Simulation summary

formula  space group  theory  mean atomic volume [Å^3/atom]  lab value
MnTa2O6  P-31m  DFT (PBE)  12.3  MnTa2O6 (Pbcn): volume = 11.71 Å³/atom (diffraction)